Calculated properties

* Cu3MnTc4O12 [Im-3]: r2SCAN+U+rVV10 volume 10 Å³ per atom
* V2MnCo3 (10-13) surface [P-3m1]: r2SCAN+rVV10 work function 4.5 eV
* TiPdAu3 [Cm], double counting: fixed, bands: pbesol, kelvin: 600: PBEsol+DMFT at 600 K with a fixed double counting, paramagnetic paramagnet's gap by DMFT 0.0 eV, mass enhancement by DMFT 1.16, electronic heat capacity coefficient γ by DMFT, per formula unit 4.8 mJ/(mol K²), paramagnet's largest lasting local moment along one axis by DMFT 0.14 μB, largest instantaneous local moment along one axis by DMFT 1.64 μB
* filled skutterudite SrFe4Sb12: DFT (r2SCAN) bulk modulus 62 GPa; vs experiment: bulk modulus 91 GPa (filled skutterudite, 300 K, high-pressure synchrotron powder XRD)
* Cu5AgP2 [P4/nmm]: r2SCAN+rVV10 volume 14 Å³ per atom
* GaTa3N6 [C2]: DFT (r2SCAN) density 9.34 g/cm³, energy above competing phases 169 meV/atom, cohesive energy 6.52 eV/atom
* Ce3EuErN5 [P21/m]: DFT (r2SCAN) (remark: 4f moments left out; the magnetic order is undecided) magnetic moment 0.0 μB per atom
* K2ZnSn [P63/mmc]: r2SCAN+rVV10 volume 33 Å³ per atom
* Co2RuBe3 (10-1) surface [C2/m]: DFT (r2SCAN) surface energy 2.6 J/m²
* Ti3W4C5 [R-3m], (01-18) surface: DFT (r2SCAN) surface energy 2.3 J/m²
* Ca4AuSb3 [P21/m]: DFT (r2SCAN) formation energy -1.1 eV per atom
* Mg4Hf3V2N9 [C2/m]: DFT (r2SCAN) bulk modulus 205 GPa
* CuBeO2 (100) surface [P42/mmc]: DFT (r2SCAN) surface energy 1.3 J/m²
* TiMoFe4 [F-43m]: DFT (r2SCAN) gain of a spin spiral over the lowest collinear order 0.0 meV per magnetic atom, twist of the spin spiral 0 ° per nm, angle from collinear of the spiral's nearest spins that turn 0.00 °
* Sn3O4 [C2/m]: AFQMC on cohesion (against r2SCAN+rVV10) correction by AFQMC to the cohesive energy -0.10 eV per atom
* Cs2SiAs2 (010) surface [Ibam]: DFT (r2SCAN) ionization energy 2.1 eV
* La7Bi2Br6 [Fm-3m]: HSEsol formation energy -1.5 eV per atom
* Fe3GaAl2 [Pmmm]: DFT (r2SCAN) density 6.38 g/cm³, energy above competing phases 47 meV/atom, cohesive energy 4.17 eV/atom, states at Fermi level 0.22 per eV per atom
* Be3WMo2N6 [P63cm]: DFT (r2SCAN) formation energy -0.9 eV per atom
* Ta7MnC8 [Fm-3m], double counting: fixed, bands: r2scan, kelvin: 600: r2SCAN+DMFT at 600 K with a fixed double counting, paramagnetic paramagnet's gap by DMFT 0.0 eV, mass enhancement by DMFT 1.11, electronic heat capacity coefficient γ by DMFT, per formula unit 12.0 mJ/(mol K²), lasting local moment by DMFT 0.29 μB, instantaneous local moment by DMFT 1.79 μB
* InAlNbTe5 [P2]: r2SCAN+rVV10 (remark: the magnetic order is undecided) largest atomic moment 0.70 μB, magnetisation 0.04 T, lead of parallel spins over the best other order 0.0 meV per magnetic atom
* AgCuRhTiO4 [P4/nmm]: r2SCAN+U density 5.41 g/cm³, energy above competing phases 356 meV/atom, states at Fermi level 0.28 per eV per atom
* Ba2CuO2(BO3) [Pnma], no spin: DFT (r2SCAN) volume 16 Å³ per atom
* Co2ZnSi [P-6m2]: DFT (r2SCAN) bulk modulus 170 GPa